## MoTa₃W₂ (space group P2/m), (100) facet, 5.6 Å slab
vdW-DF3-opt2 results
N(E) within ~0.2 eV of EF: 0.984 states/eV per atom

## hexagonal cesium vanadium trichloride, (101̄0) facet, 12.4 Å slab
hybrid DFT (HSE06) results
remark: not the ground state
surface formation energy: 0.1 J m⁻²

## Cu₂GeMgSe₄ (space group I4̄2m), neutral antisite Cu on the Mg sublattice, 32 atoms per supercell
DFT (r2SCAN) results
average outward breathing displacement of the defect's nearest neighbours: -0.137 angstrom
maximum displacement of a host atom from its unrelaxed position: 0.137 angstrom

## ordered W₀.₅Mo₀.₅SSe (space group Pmc2₁)
HSE06+D3(BJ) results
computed lowest direct bandgap: 1.862 eV
reciprocal of the direction-averaged inverse hole effective mass: 0.766 m0
experiment: W0.5Mo0.5SSe (alloy, P63/mmc): optical gap 1.74 eV (nanostructure, UV-Vis absorbance)